DFT results

Within DFT-PBEsol, K₃Na₂Br₅ [I4/mmm, tetragonal] is found to have an average volume per atom of 32 A^3/atom.
Within BLYP, ScIrFeB2 [I-4m2] is found to have a mean density of states in a window of roughly ±0.2 eV centred on EF of 0.700 states/eV per atom, a spin polarization P close to the Fermi level of -40.50 % and a max. atomic spin moment ms of 1.797 μ_B.
Ca2LaRuO6 [P-1] was studied in DFT (LDA) (remark: doubtful: it includes the strain energy of another functional's geometry), where its enthalpy of formation equals -2.7 eV atom⁻¹.
Within DFT-r2SCAN, AgCu₂Bi₄ [R3̄m, rhombohedral] (at 6 GPa) is found to have a unit-cell parameter a of 4.465 Å, a lattice constant c of 27.80 Å, a mass density of 11.11 g cm⁻³, a mean distance to the closest neighbouring atom of 2.746 Å, a shortest Bi–X distance (X in the first shell) of 2.759 Å and a d_max from Bi to its first coordination shell of 3.414 Å.
Within DFT-r2SCAN, HfZr4MoSi4 [P4/m] (on the lattice of HfTi4MoSi4) is found to have a mean density of states in a window of roughly ±0.2 eV centred on EF of 0.342 states/eV per atom.
Experimentally, SrTiO3 (Pm-3m) has an electron mass of 1.5 mₑ (a cyclotron mass, at a low temperature, by quantum oscillations, on electron-doped single crystals). Within DFT-HSE06, tausonite (strontium titanium trioxide) (+4.5% shear strain between [001] and [110]) is found to have an electron band mass of 0.57 m₀.
Within DFT-HSE06, ZnIn₃AsSe₄ [P1, triclinic] (P1 order with 39% unlike pairs) is found to have a mass density of 5.221 g cm⁻³, a mean distance to the closest neighbouring atom of 2.550 Å, a unit-cell parameter a of 7.193 Å, a lattice parameter b of 7.222 Å and a lattice constant c of 11.00 Å.
LaYAgAl [P4mm, tetragonal] was studied in DFT-PBEsol, where its mean density of states in a window of roughly ±0.2 eV centred on EF equals 0.750 states/eV per atom and its average electron speed at the Fermi level equals 3.023 10⁵ m/s.
As measured, SrO (Fm-3m) has a volume of 17.19 Å³/atom (298 K, diffraction). strontium monoxide [Pm3̄m, cubic] was studied in DFT (LDA), where its average volume per atom equals 14 A^3/atom.
Within DFT-r2SCAN, Cu₃AgNb₄O₁₂ [P1, triclinic] is found to have an electron band mass of 0.97 m₀.
V₅CrFe₄ [P4/mmm, tetragonal] was studied in TM (remark: doubtful), where its net magnetization equals 0.2 μB per atom.
Within MS-PBEl, Pd₂S₃ [R3̄, rhombohedral] is found to have an average volume per atom of 19 A^3/atom.
Y3TiN [Pm-3m] was studied in PBEsol+SOC (remark: doubtful: the run may have ended in a false, metastable or unconverged electronic or spin state), where its mean density of states in a window of roughly ±0.2 eV centred on EF equals 1.634 states/eV per atom and its max. atomic spin moment ms equals 0.002 μ_B.
TaNb₃C₂N₂ [P3m1, trigonal] was studied in MACE-MPA-0 (machine-learned potential), where its lowest zone-center optical phonon frequency (negative if imaginary) equals 79.02 cm^-1.
CsSrBiBr6 [P-31c] was studied in DFT-r2SCAN, where its average volume per atom equals 45 A^3/atom.
zirconium(IV) molybdate [P3̄m1, trigonal] (+2% uniaxial strain along [1-100], other dimensions held) was studied in vdW-DF-C09, where its electron band mass equals 0.79 m₀.
Experimentally, IrSn (P63/mmc) has a volume of 19.05 Å³/atom (diffraction). Within LAK, IrSn [R-3m] is found to have an average volume per atom of 19 A^3/atom.
Within MACE-MPA-0 (machine-learned potential), V₄Mn [R3̄m, rhombohedral] is found to have a C44 of 84.21 GPa, a ν_VRH of 0.346, a longitudinal wave velocity of the polycrystalline aggregate of 6.657 km s⁻¹, a polycrystalline shear wave velocity of 3.229 km s⁻¹ and a Debye temperature ΘD from the average sound velocity of 462.4 K.
TaMnIr₆ [P4/mmm, tetragonal] was studied in DFT-PBEsol, where its enthalpy of formation equals -0.4 eV atom⁻¹.
HgB₂C₈N₈ [P3̄m1, trigonal] (at 0.5 GPa) was studied in HSE06+D3, where its electron band mass equals 1.28 m₀.
Within DFT-r2SCAN, Li₄Ba₂SrCaP₄ [C2/m, monoclinic] is found to have a hole effective mass mh* harmonically averaged over directions of 0.291 m₀.
Zr₈MnNi [C2/m, monoclinic] (-0.75% uniaxial strain along [010]) was studied in DFT-r2SCAN, where its average volume per atom equals 20 A^3/atom.
Within mBJ, ilmenite-type ZnTiO3 [R-3] (+3% biaxial strain in the (0001) plane) is found to have an electron band mass of 3.01 m₀.
Within DFT-PBEsol, Gd₃Ni₃AlGa₂ [Amm2, orthorhombic] is found to have a net magnetization of 2.4 μB per atom.